Static dielectric constant: theory against experiment

NaCl-type RbBr: calculated: HSEsol 5.04; r2SCAN+D3 4.6; B3LYP 5.48; r2SCANh 4.78; DFT (PBE) 5.674; revPBE 6.74; PBE0 5.32; DFT (PBEsol) 5.29 | expt.: 4.87; 5 (rock salt); 4.7 (NaCl type)
monoclinic HfO2 (P21/c): calculated: r2SCAN meta-GGA 17.67; DFT (PBEsol) 17.54; DFT (PBE) 18.72; PBE0 16.8; HSE06 hybrid DFT 16.9; DFT-LDA 16.87; r2SCANh 17; r2SCAN+D3(BJ)-ATM 17.48 | expt.: 17 (monoclinic); 18 (monoclinic, 298 K, approximate)
La2MgTiO6 (P21/c): calculated: DFT-LDA 30.7; HSE06 hybrid DFT 30.4; PBE0 30.3; RPBE 41.3; r2SCAN meta-GGA 32; DFT (PBEsol) 32.5; DFT (PBE) 36.4; B3LYP 33.3 | expt.: 27.6 (powder, microwave resonator); 29 (ceramic, microwave frequency)
chalcostibite CuSbS2 (Pnma): calculated: r2SCAN+D4 22.6; revPBE 25; DFT-LDA 29; r2SCAN meta-GGA 21.3; r2SCAN and r2SCAN+rVV10 23; revPBE+D3 29.7; DFT (PBE) 26.6; DFT (PBEsol) 29.6 | expt.: 100 (295 K, at 10 GHz, along chain axis)
LaPO4 (P21/c): calculated: HSE06 hybrid DFT 12; BLYP 13.9; r2SCAN+D3 11.8; DFT (PBEsol) 12.7; PBE0 11.9; DFT (PBE) 13.7; DFT-LDA 12; r2SCAN meta-GGA 12 | expt.: 10.4 (polycrystal, microwave resonance); 11.1 (ceramic, microwave frequency)
orthorhombic PbO: calculated: r2SCAN meta-GGA 47.4; r2SCAN+rVV10 75.1; DFT (PBEsol) 54.6; r2SCAN and r2SCAN+rVV10 75.1 | expt.: 25.9 (β-PbO massicot, orthorhombic); 35 (powder, 300 K, dielectric measurement)
V2O5 (Pmmn): calculated: HSE06 hybrid DFT 12.8 | expt.: 13.84; 13.8; 14
willemite-type Zn2GeO4: calculated: r2SCAN meta-GGA 7.859; HSE06 hybrid DFT 7.2; DFT (PBEsol) 8.634; r2SCAN+D3(BJ) 7.96 | expt.: 7.02 (polycrystal, infrared dispersion analysis)
monoclinic LaTaO4 (P21/c): calculated: r2SCAN meta-GGA 62.8; r2SCANh 53.3; HSE06 hybrid DFT 48.1 | expt.: 21.2 (monoclinic P21/c, ceramic, 300 K, infrared reflectivity fit)
chalcopyrite CuAlSe2 (I-42d): calculated: B3LYP 8.6; r2SCAN meta-GGA 8.863 | expt.: 8.28 (in the basal plane, polarised infrared reflectivity)
baghdadite (Ca3ZrSi2O9): calculated: PBE0 11.5; DFT-LDA 12.4; DFT (PBE) 13.1; r2SCAN meta-GGA 11.6; DFT (PBEsol) 12.6; r2SCAN0 10.7; PBE+D3 12.5; HSEsol 11.3 | expt.: 10.6 (cuspidine, ceramic, microwave frequency)
1:2 ordered perovskite Ba3MgTa2O9: calculated: r2SCANh 26.9; HSEsol 26.6; r2SCAN meta-GGA 27.9; DFT (PBEsol) 30.6; HSE06 hybrid DFT 29; PBE0 28.7; DFT-LDA 28.2; DFT (PBE) 34.9 | expt.: 25 (complex perovskite, ceramic, microwave frequency)
alpha-CuN3: calculated: B3LYP 3.28; RPBE 3.18 | expt.: 9.3
RbTaO3 (Pm-3m): calculated: DFT-LDA 377.5 | expt.: 1500 (300 K, LCR meter)
spinel ZnGa2O4 (Fd-3m): calculated: DFT (PBEsol) 11.06; DFT (PBE) 12; r2SCAN meta-GGA 10.5; HSE06 hybrid DFT 10.5; PBE+D3 11.4; DFT-LDA 10.6; HSE06+D3 10; r2SCAN0 9.76 | expt.: 10.5 (microwave Hakki-Coleman resonator)
Mn2SiO4 (Pnma): calculated: r2SCAN+U and HSE06 9.62; r2SCAN+U, with HSE06's ε∞ 9.6 | expt.: 8.5 (ceramic, microwave frequency, sintered in N2)